Calculated properties

When Ba2ZrTiO6 (Pmm2) (at 6 GPa) is calculated with DFT-PBEsol, the lattice constant a is 4.058 Å, the lattice constant b is 8.029 Å, the lattice constant c is 4.095 Å, the density is 6.343 g/cm³, the mean distance to the nearest neighbour is 2.124 Å and the shortest distance from Ti to its first shell of neighbours is 1.841 Å. We ran DFT-PBE on TaNbC (P-3m1) (-1.5% biaxial strain in the (11-20) plane) and found that its lattice constant a is 3.105 Å, its lattice constant c is 9.796 Å, its density is 11.47 g/cm³, its mean distance to the nearest neighbour is 2.165 Å, its shortest distance from C to its first shell of neighbours is 2.163 Å and its longest distance from C to its first shell of neighbours is 2.202 Å. We ran DFT-PBEsol on AlWHfC (P-6m2) and found that its lattice constant a is 3.106 Å, its lattice constant c is 13.84 Å, its density is 11.53 g/cm³, its mean distance to the nearest neighbour is 2.335 Å, its shortest distance from Al to its first shell of neighbours is 2.780 Å and its longest distance from Al to its first shell of neighbours is 3.106 Å. We ran PBE+D3(BJ) on arsenolamprite (arsenic) and found that its lattice constant a is 3.744 Å, its lattice constant b is 10.82 Å, its lattice constant c is 4.294 Å, its density is 5.723 g/cm³ and its mean distance to the nearest neighbour is 2.484 Å. Experimentally, it has a = 3.64, b = 11.09, c = 4.46 Å (orthorhombic black-phosphorus type, X-ray diffraction, on the paper's own axes) and a density of 5.577 g/cm³ (arsenolamprite, calculated from X-ray cell). When WMoSeSTe2 (P3m1) (+1.6% uniaxial strain along [11-20]) is calculated with rev-vdW-DF2, the lattice constant a is 3.388 Å, the lattice constant c is 13.28 Å, the density is 8.051 g/cm³, the mean distance to the nearest neighbour is 2.570 Å, the shortest distance from Mo to its first shell of neighbours is 2.439 Å and the longest distance from Mo to its first shell of neighbours is 2.734 Å. When GeBiSb3Te7 (P3m1) is calculated with r2SCAN+rVV10, the lattice constant a is 4.292 Å, the lattice constant c is 24.16 Å, the density is 6.636 g/cm³ and the mean distance to the nearest neighbour is 3.017 Å. When TiGe2O6 (C222) is calculated with DFT-PBE, the lattice constant a is 5.474 Å, the lattice constant b is 9.847 Å, the lattice constant c is 6.115 Å, the density is 2.913 g/cm³ and the mean distance to the nearest neighbour is 1.773 Å. When Ni2PdPtGe4 (Pm) (+1.5% biaxial strain in the (001) plane) is calculated with DFT-PBEsol, the lattice constant a is 5.602 Å, the lattice constant b is 3.619 Å, the lattice constant c is 5.854 Å, the density is 9.926 g/cm³, the mean distance to the nearest neighbour is 2.418 Å and the shortest distance from Pt to its first shell of neighbours is 2.417 Å.